At the PBE+U level, La3Fe5HfO14 [P321] shows a cell volume per atom of 13.9 A^3/atom.
Experiment gives Al2O3 (R-3c) a volume of 8.48 Å³/atom (diffraction). According to MACE-MPA-0 (machine-learned potential), Al₂O₃ [#152] has a cell volume per atom of 12.6 A^3/atom.
Measurements on unstrained NiFe (P4/mmm) find a volume of 11.49 Å³/atom (diffraction). At the DFT (PBEsol) level, tetrataenite (NiFe) ([001] axis strained uniaxially by -0.8%) shows a cell volume per atom of 10.7 A^3/atom.
At the DFT (PBE) level, HfTiSiGe [#25] shows a cell volume per atom of 17.0 A^3/atom.
According to r2SCAN+D3(BJ), SnCl₄ [#215] has a cell volume per atom of 30.0 A^3/atom.
According to PET-OMAD-S (machine-learned potential), Zr₃WRu₂Si₃ [#38] (+3% equibiaxial strain in (001)) has a cell volume per atom of 16.4 A^3/atom.
According to DFT (PBEsol), Ru₁₁Rh [#38] (+2.4% equibiaxial strain in (010)) has a cell volume per atom of 13.8 A^3/atom.
According to DFT (PBE), Mn₂Ir₄HgGe [#166] (-1.5% equibiaxial strain in (0001)) has a cell volume per atom of 14.7 A^3/atom.